MACE-MPA-0 (machine-learned potential) predicts that CaCu5-type LaCo5 (P6/mmm) (+1.5% biaxial strain in the (0001) plane) has an average volume per atom of 14.8 Å³/atom. When unstrained LaCo5 (P6/mmm) is measured, the volume is 14.96 Å³/atom (diffraction). PET-MAD-S 1.6 (machine-learned potential) gives Hf2Ba2P3I3 (P-6m2, hexagonal) an average volume per atom of 32.6 Å³/atom. PBE predicts that CuS (copper monosulfide) (P4_2/mmc, tetragonal) (P = 5 GPa) has an average volume per atom of 17.3 Å³/atom. Experimentally, CuS (P63/mmc) at ambient pressure has a volume of 16.96 Å³/atom (295 K, diffraction). LAK predicts that NiAs-type SnAu (uniaxial [11-20] strain of +1%) has an average volume per atom of 25.0 Å³/atom. Experimentally, unstrained SnAu (P63/mmc) has a volume of 22.35 Å³/atom (diffraction). PET-OMAD-S (machine-learned potential) predicts that In2Au (R3m, rhombohedral) has an average volume per atom of 22.6 Å³/atom. In experiments on In2Au (Fm-3m), the volume is 22.91 Å³/atom (diffraction). RPBE gives BaLaFe2O6 (Fm-3m) (spins ferromagnetic) an average volume per atom of 12.3 Å³/atom. PBEsol gives Ti5NbHf2Si8 (Pmm2, orthorhombic) (biaxially strained by -1.2% in the (010) plane) an average volume per atom of 15.1 Å³/atom. MACE-MPA-0 (machine-learned potential) predicts that NbVSe4 (Cmmm) (remark: not the ground state) has an average volume per atom of 22.6 Å³/atom. PET-OMat-S (machine-learned potential) predicts that TiHfSn2O6 (I4mm, tetragonal) has an average volume per atom of 14.0 Å³/atom. PET-OMat-S (machine-learned potential) gives VCuO2 (P63/mmc) (at 3 GPa) an average volume per atom of 11.6 Å³/atom. PBEsol predicts that W2HfCN2 (P3m1, trigonal) (P = 3 GPa) has an average volume per atom of 10.5 Å³/atom. SevenNet-l3i5 (machine-learned potential) gives L12 Ni3Pt (Pm-3m, cubic) an average volume per atom of 12.2 Å³/atom.